Computed values

MACE-MPA-0 (machine-learned potential) run on Fe2Ni5 (space group R-3m) finished: ΔEf = 0.01 eV per atom
mBEEF run on SrCoNi2 intermetallic (space group R-3m, No. 166) (remark: doubtful: it includes the strain energy of another functional's geometry) finished: ΔEf = -0.04 eV per atom
BEEF-vdW run on HfCrAl4 intermetallic (space group Pmma, No. 51) (remark: doubtful: it includes the strain energy of another functional's geometry) finished: ΔEf = -0.12 eV per atom
PBEsol run on RuNi8 intermetallic (space group I4/mmm, No. 139) finished: ΔEf = 0.05 eV per atom
PBEsol run on niobium nickel germanide (NbNiGe) (space group I4/mmm, No. 139) finished: ΔEf = -0.52 eV per atom
HSE06 run on Br4Cl8CsRb3Te2 (space group P-4m2, No. 115) finished: ΔEf = -1.28 eV per atom
rev-vdW-DF2 run on lanthanum tungsten molybdenum carbide (La2WMoC3) (space group Cm, No. 8) (remark: doubtful: it includes the strain energy of another functional's geometry) finished: ΔEf = -0.23 eV per atom
r2SCAN run on FePtNi2 intermetallic (space group I4/mmm, No. 139) (remark: doubtful: it includes the strain energy of another functional's geometry) finished: ΔEf = -0.19 eV per atom
vdW-DF-C09 run on In2SSe, free-standing 2D crystal finished: ΔEf = -0.50 eV per atom
PBEsol run on Fe3Ir intermetallic (space group Pmmn, No. 59) (remark: doubtful) finished: ΔEf = -0.08 eV per atom
rev-vdW-DF2 run on VW intermetallic (space group P4/nmm, No. 129) (remark: doubtful: it includes the strain energy of another functional's geometry) finished: ΔEf = -0.06 eV per atom
WC run on barium scandium oxide (Ba2ScO4) (space group I4/mmm, No. 139) (remark: doubtful: it includes the strain energy of another functional's geometry) finished: ΔEf = -2.99 eV per atom
OFR2 run on AsIn4PSb2 (space group Amm2, No. 38) finished: ΔEf = -0.21 eV per atom
r2SCAN+SOC run on MgSc2In (space group Pmmm) finished: ΔEf = -0.33 eV per atom
r2SCAN run on PbRhSc3SiY3 (space group P-6, No. 174) finished: ΔEf = -0.69 eV per atom
SevenNet-0 (machine-learned potential) run on Ce4F4SeTe3 (space group I4mm, No. 107) finished: ΔEf = -2.56 eV per atom
r2SCAN run on VWIrRh5 intermetallic (space group Amm2, No. 38) finished: ΔEf = -0.38 eV per atom
r2SCAN+rVV10 run on MoNb2Se2Te4 (space group P3m1, No. 156) finished: ΔEf = -0.52 eV per atom
r2SCAN+rVV10 run on CaO2 (space group Pa-3) (remark: doubtful: it includes the strain energy of another functional's geometry) finished: ΔEf = -2.19 eV per atom [measured: CaO2 (I4/mmm): formation enthalpy = -652.7 kJ/mol (298 K)]
r2SCAN run on YNi4Sn6 intermetallic (space group I-42m, No. 121) finished: ΔEf = -0.25 eV per atom
HSE06 run on barium copper silicide (Ba3Cu2Si4) (space group C2/m, No. 12) (remark: doubtful: it includes the strain energy of another functional's geometry) finished: ΔEf = -0.37 eV per atom
PBEsol run on CsLaTe2 (space group R3m) finished: ΔEf = -1.45 eV per atom
r2SCAN+D3(BJ) run on hexagonal BaO3Ti finished: ΔEf = -3.45 eV per atom [measured: BaO3Ti (P4mm): formation enthalpy = -1660 kJ/mol (298 K, Barin's thermochemical tables)]
HSE06 run on YNi2Al2 intermetallic (space group I4/mmm, No. 139) (remark: doubtful: it includes the strain energy of another functional's geometry) finished: ΔEf = -0.62 eV per atom